DFT results

| compound | space group | system | method | calculated min. direct gap [eV] | experiment |
|---|---|---|---|---|---|
| MoS2Se2W | P-6m2 | -3% (0001) biaxial strain | HSE06@PBE | 1.751 | MoS2Se2W (alloy, P63/mmc): optical gap = 1.74 eV (nanostructure, UV-Vis absorbance) |